LDA gives SnSb7 [R3m, No. 160] (remark: without LO-TO splitting) a highest zone-center phonon of 134 cm-1.
PBE gives a 2D slab of CoNiBr4 (+2.25% equibiaxial in-plane strain) an electron affinity of 5.66 eV.
MS2 predicts that MgAu2SnSe4 [C2/m, No. 12] (remark: doubtful: it includes the strain energy of another functional's geometry) has a formation energy of -0.31 eV/atom.
LDA gives Pb2TiSnO6 [P4mm, No. 99] a formation energy of -2.21 eV/atom.
PBE+D3(BJ) gives 3R-molybdenum(IV) sulfide (remark: without LO-TO splitting) a highest zone-center phonon of 463 cm-1. Experimentally, MoS2 (P63/mmc) has a highest zone-centre phonon of 470 cm⁻¹ (300 K, infrared reflectivity).
PBE gives kappa-aluminium oxide ((010) in-plane biaxial strain of +2.4%, no out-of-plane cell relaxation) an electron effective mass of 0.35 m_e.
MACE-MPA-0 (machine-learned potential) gives Zr3Co3Ge2Si [P-6] a shear modulus (Hill average) of 80.41 GPa, a Young's modulus (Hill average) of 208.0 GPa, an elastic constant C11 of 242.3 GPa, an elastic constant C12 of 112.0 GPa, an elastic constant C13 of 139.2 GPa and an elastic constant C33 of 250.7 GPa.
r2SCAN gives monoclinic silver(I) telluride (under biaxial strain of +1.6% in the (010) plane) an energy relative to the unstrained cell of 3.474 meV/atom and a mean in-plane stress, positive in tension of 1.494 GPa.
HSE06 gives a sheet of PbSe (+0.5% uniaxial strain in its plane, at right angles to a shortest lattice vector) a computed band gap of 1.65 eV.
PBEsol gives Si2C3 [I-4m2] (+1.2% uniaxial strain along [001]) a volume of 9.4 Å³/atom.
SevenNet-l3i5 (machine-learned potential) gives InGaZnO4 (indium gallium zinc oxide) [R3m, No. 160] (under biaxial strain of +1.2% in the (0001) plane) a lowest optical phonon at the zone centre (negative if imaginary) of 85.99 cm⁻¹.
PBE+U gives RbK2Ni2O4 [Cmcm] a lattice constant a of 6.193 Å, a lattice constant b of 9.222 Å and a lattice constant c of 10.71 Å.
PBEsol gives Fe2Mn [I4/mmm, No. 139] (-3% axial strain in the [110] direction) (remark: doubtful) a volume of 10.4 Å³/atom.
PET-OMAD-S (machine-learned potential) predicts that ordered In0.8Ga0.2Sb [R3m, No. 160] has a shear modulus (Hill average) of 20.76 GPa, a Young's modulus (Hill average) of 53.49 GPa, an elastic constant C11 of 73.67 GPa, an elastic constant C12 of 26.88 GPa, an elastic constant C13 of 24.67 GPa and an elastic constant C33 of 79.43 GPa.
PBE predicts that ScGaAl2O6 [R3] (+4.5% biaxial strain in the (0001) plane, other dimensions held) has an energy relative to the unstrained cell of 56.96 meV/atom and a mean in-plane stress, positive in tension of 19.03 GPa.
HSE06 predicts that GeSi2N4 [P21/m] has a computed band gap of 5.22 eV.